Computed values

Calculations on cubic ZnTe (pressure: 1 GPa) with PBE0@PBE yield a calculated smallest direct gap of 3.019 eV. In the lab, ZnTe (F-43m) at ambient pressure shows a band gap of 2.39 eV (2 K).